Simulation summary

Within r²SCAN+D3(BJ), monoclinic BiAsTe (#12) (at 1 GPa) (remark: without LO-TO splitting) is found to have a highest Γ-point phonon frequency of 225 cm^-1. Within DFT-PBEsol, Ta2TiC3 (I4/mmm) (remark: without LO-TO splitting) is found to have a highest Γ-point phonon frequency of 717 cm^-1. Within DFT-r2SCAN, monoclinic Cs2HfCl4Br2 (#12) (+1% biaxial strain in the (100) plane) (remark: without LO-TO splitting) is found to have a highest Γ-point phonon frequency of 306 cm^-1. Within DFT-r2SCAN, orthorhombic ordered PbSnS0.5Se1.5 (#25) (remark: without LO-TO splitting) is found to have a highest Γ-point phonon frequency of 194 cm^-1. tetragonal FePdCu2 (#99) (-1% uniaxial strain along [100]) was studied in EAM (force field) (remark: without LO-TO splitting), where its highest Γ-point phonon frequency equals 262 cm^-1. Within DFT-PBEsol, rhombohedral ordered InP0.25As0.25Sb0.5 (#160) (at 1.5 GPa) (remark: without LO-TO splitting) is found to have a highest Γ-point phonon frequency of 300 cm^-1. trigonal ordered GaSe0.5S0.5 (#156) (+0.5% uniaxial strain along [1-100]) was studied in HSE06+D3(BJ) (remark: without LO-TO splitting), where its highest Γ-point phonon frequency equals 352 cm^-1. Measurements on unstrained GaSe0.5S0.5 (alloy, layered hexagonal, P63/mmc) find a highest zone-centre phonon of 340 cm⁻¹ (Raman spectroscopy). tetragonal LaMnFeGe2 (#119) was studied in PET-OMat-S (machine-learned potential) (remark: without LO-TO splitting), where its highest Γ-point phonon frequency equals 274 cm^-1. SrZnAsI (R-3m) was studied in rVV10 (remark: without LO-TO splitting), where its highest Γ-point phonon frequency equals 189 cm^-1. Within DFT-PBEsol, tetragonal AgAlSiS4 (#82) (-0.5% biaxial strain in the (001) plane) (remark: without LO-TO splitting) is found to have a highest Γ-point phonon frequency of 517 cm^-1. Within DFT-r2SCAN, tetragonal Li2LaInO4 (#121) (remark: without LO-TO splitting) is found to have a highest Γ-point phonon frequency of 548 cm^-1. tetragonal Ta2Ru3Al (#123) was studied in DFT-PBEsol (remark: without LO-TO splitting), where its highest Γ-point phonon frequency equals 348 cm^-1. tetragonal B3N2As (#119) (at 2.5 GPa) was studied in DFT-PBEsol (remark: without LO-TO splitting), where its highest Γ-point phonon frequency equals 998 cm^-1. monoclinic Hf2SnS4Se2 (#8) was studied in r²SCAN+D3(BJ) (remark: without LO-TO splitting), where its highest Γ-point phonon frequency equals 322 cm^-1. Within DFT-HSE06, tetragonal MgCd2Sn (#123) (remark: without LO-TO splitting) is found to have a highest Γ-point phonon frequency of 178 cm^-1. Na3VS2Se2 (Fmm2) was studied in DFT-PBEsol (remark: without LO-TO splitting), where its highest Γ-point phonon frequency equals 474 cm^-1.